Calculated properties

At the r²SCAN level, a neutral missing O atom (4-fold site) in Ba2BiNbO6 (barium bismuth niobium oxide) in I4/m (40-atom simulation cell) shows a mean outward shift of the defect site's first shell of neighbours of -0.134 Å and a largest shift of a host atom of 0.479 Å.
According to GGA-PBEsol, a neutral Nb vacancy (14-fold site) in Nb4Ru5Zn in P4/mmm (40-atom cell) has a density of states within about 0.4 eV of the Fermi level of 0.809 states/eV per atom.
At the r²SCAN level, the (001) surface of IrCo in I41/amd (7.4 Å film) shows a net moment of 1.23 μB per atom.
At the SevenNet-0+D3(BJ) (machine-learned potential) level, a neutral missing Zn atom in AgZn2GaO4 (silver zinc gallium oxide) in I-42m (32-atom supercell, referenced to the pure elements) shows a defect formation energy of 3.81 eV.
At the r²SCAN+D3(BJ) level, NbSn3S8 in C2/m shows a lattice constant a of 13.35 Å, a lattice constant b of 3.582 Å, a lattice constant c of 12.84 Å, a density of 4.345 g/cm³, a mean distance to the nearest neighbour of 2.521 Å and a β of the conventional cell of 118.5 °.
According to r²SCAN, the (101) surface of intermetallic Y5PtZn4 in P4/mmm (slab thickness = 10.4 Å) has a surface energy of 1.35 J/m².
At the GGA-PBEsol level, F replacing O (site 2 of 2) in TaV2MoO6 (tantalum vanadium molybdenum oxide) in P1 (on 1 of 18 sublattice sites) (remark: doubtful) shows a substitution energy of 1.26 eV.
At the r²SCAN level, a neutral Ga interstitial in Ga6SbAs5 in P31m (36-atom cell, from the pure elements) (remark: doubtful) shows a defect formation energy of 2.53 eV.
According to r²SCAN+rVV10, Sn substituting for Ge in CaGe2P2 in R-3m (1 in 14) has a density of states within about 0.4 eV of the Fermi level of 0.101 states/eV per atom.
Experimentally, InTaO4 (P2/c) has a volume of 11.98 Å³/atom (diffraction). According to SevenNet-l3i5 (machine-learned potential), InTaO4 in C2/m has a volume of 14.7 Å³ per atom.
According to r²SCAN+D3(BJ)+SOC, a neutral native Se interstitial in Ba2Se3 (barium selenide) in Cmc21 (Se-rich limit, 30-atom supercell) (remark: doubtful: it includes the strain energy of another functional's geometry) has a defect formation energy of -0.20 eV.
According to PET-OMat-S (machine-learned potential), Ru2Te3 (ruthenium telluride) in R-3 has an elastic constant C44 of 32.15 GPa, a Poisson's ratio (Hill average) of 0.286, a longitudinal speed of sound in a polycrystal of 3.392 km/s, a transverse speed of sound in a polycrystal of 1.857 km/s and an elastic Debye temperature of 217.4 K.
At the PET-OMat-S (machine-learned potential) level, V2Ta2CN3 in P3m1 shows a volume of 12.3 Å³ per atom.
According to mBEEF, a neutral Sc vacancy (site 1 of 3) in Sc5GaN6 in C2/m (36-atom cell) (remark: doubtful: the moment doesn't fit the electron count, so bands are partly filled on this k-mesh) has a net spin moment of the cell of 1.349 μB and a largest spin moment on one atom of 0.223 μB.
According to HSE, Ni replacing Cu in BaCu2Si (barium copper silicide) in R-3m (on 1 of 16 sublattice sites) has a density of states within about 0.4 eV of the Fermi level of 0.321 states/eV per atom.
According to r²SCAN, intermetallic Mg2Ag3In in P-3m1 has a density of states within about 0.2 eV of the Fermi level of 0.226 states/eV per atom.
At the PET-OMat-S (machine-learned potential) level, Mo3W3Si2 in R32 shows an energy of formation of -0.19 eV per atom.
According to GGA-PBEsol, a neutral missing Mo atom (site 1 of 4) in intermetallic TaW5Mo3 in P-1 (36-atom simulation cell) has a density of states within about 0.4 eV of the Fermi level of 0.525 states/eV per atom.
At the r²SCAN+SOC level, intermetallic ScHfIr2 in Immm shows a density of states within about 0.4 eV of the Fermi level of 0.477 states/eV per atom.
At the HSE level, a (11-20) film of RhBaTeO6 (roughly 8 angstroms thick, using the ordered phase's crystallographic axes, outermost oxygen atoms replaced by selenium) shows a net moment of 0.04 μB per atom.
According to PET-MAD-S 1.6 (machine-learned potential), the (100) surface of Nb3Al2 in P4/mbm (13.9 Å film) has a surface energy of 2.61 J/m².
According to HSE06+D3, a sheet of arsenic dioxide in Pnma (thickness 1 layer) has a cleavage energy of 0.80 J/m².
According to PET-OMAD-S (machine-learned potential), Br substituting for Si in FeSi-type RuSi in P213 (1 in 16) has a substitution energy of 4.11 eV.
According to HSE12+SOC, the (100) surface of intermetallic ZrTiAg in I4mm (slab thickness = 9.3 Å) has a work function of 3.32 eV.
According to vdW-DF, La replacing Y (12-fold site) in Y3RuI3 (yttrium ruthenium iodide) in P21/m (on 1 of 12 sublattice sites) has a calculated gap between filled and empty levels of 0.000 eV.
According to PBEsol+DMFT, the (100) surface of zircon-type praseodymium chromate(V) (slab thickness = 10.8 Å) has a largest lasting moment of a d shell in the paramagnet of 1.748 μB and a largest instantaneous moment of a d shell of 2.205 μB.
At the HSE level, Ag3TeS3F in R3m shows a volume of 24.3 Å³ per atom.
At the vdW-DF2 level, Pt replacing Ni in NiLi2O6I in R3 (on 1 of 4 sublattice sites) (remark: doubtful: it includes the strain energy of another functional's geometry) shows a substitution energy of 0.16 eV.
At the PET-OMat-S (machine-learned potential) level, neutral antisite Mg on the Al sublattice (site 2 of 3) in intermetallic Mg5Al9 in R-3m (Mg-rich limit, 56-atom supercell) shows a defect formation energy of 0.03 eV.
According to GGA-PBEsol, V substituting for Nb in Li2NbO3 in C2/m (1 in 6) has a substitution energy of 0.33 eV.
At the r²SCAN+D3(BJ) level, the (010) surface of copper germanate in P21/c (slab thickness = 13.5 Å) shows a surface energy of 1.57 J/m².
At the HSE level, Pd substituting for V in D022 VAl3 in I4/mmm (1 in 9) (remark: doubtful: it includes the strain energy of another functional's geometry) shows a substitution energy of 0.20 eV.